Simulation summary

We ran DFT (r2SCAN) on the (21-31) surface of Zr2Nb3Re (R-3m) and found that its work function Φ is 3.43 eV.
When a (001) slab of HfSe₂I₂ (C2/m) is calculated with DFT (r2SCAN), the ionization energy is 5.96 eV.
When a (001) slab of HfCuGe (Pnma) is calculated with DFT (r2SCAN), the surface energy γ is 1.77 J/m2.
When La₂O(CN₂)₂ (C2/c) is calculated with r2SCAN+rVV10, the cell volume per atom is 13.7 Å³ per atom. As measured, it has a volume of 13.86 Å³/atom (diffraction).
We ran DFT (r2SCAN) on CeMg₂Rh (Cmcm) and found that its ΔEf is -0.44 eV/atom.
We ran r2SCAN+rVV10 on the (001) surface of P4O7 (P21/c) and found that its surface energy γ is 0.17 J/m2.
When the (102) surface of Ag4Ta7(PF6)F42 (P1) is calculated with r2SCAN+D4, the surface energy γ is 0.17 J/m2.
We ran the study of doping limits (r2SCAN, against HSE06's band edges) on Ba₂HfO₄ (I4/mmm) and found that its VBM-referenced Fermi energy at the hole-doping limit is 0.74 eV and its EC − EF at the n-type doping limit is -0.25 eV.